DFT results

We ran HSE06@PBE on beta-Sn₃N₄ and found that its calculated minimum vertical band gap is 1.462 eV. In the lab, Sn3N4 (Fd-3m) shows a band gap of 1.6 eV (powder, soft X-ray absorption and emission spectroscopy). We ran mBJ on Ga4Al2P3As3 [Cm] and found that its calculated minimum vertical band gap is 1.841 eV. When La₂FeTiS₆ [#225] (external pressure of 3 GPa) is calculated with r2SCAN, the calculated minimum vertical band gap is 0.584 eV. We ran LDA on CsI [#221] (lattice parameters set to TlI values) and found that its calculated minimum vertical band gap is 3.062 eV. When CsI (B2 (CsCl type), Pm-3m) is measured, the band gap is 6.4 eV (at zero pressure). When ordered Ga₀.₅Al₁.₅O₃ [#146] (under biaxial strain of +1.2% in the (0001) plane) is calculated with HSE06@PBE, the calculated minimum vertical band gap is 6.013 eV. When Ga0.5Al1.5O3 (alloy, R-3c) is measured, the band gap is 7.88 eV (film, XPS energy-loss onset). We ran HSE06 on cubic Ag₂O (under biaxial strain of -1% in the (001) plane) and found that its calculated minimum vertical band gap is 1.211 eV. When unstrained Ag2O (Pn-3m) is measured, the band gap is 1.2 eV (300 K). When BiCuSeO [P4/nmm] (at 2.5 GPa) is calculated with HSE06, the calculated minimum vertical band gap is 1.355 eV. We ran LDA on HfSSe [#10] (remark: doubtful: the gap is so narrow that the bands may be crossed or inverted) and found that its calculated minimum vertical band gap is 0.444 eV.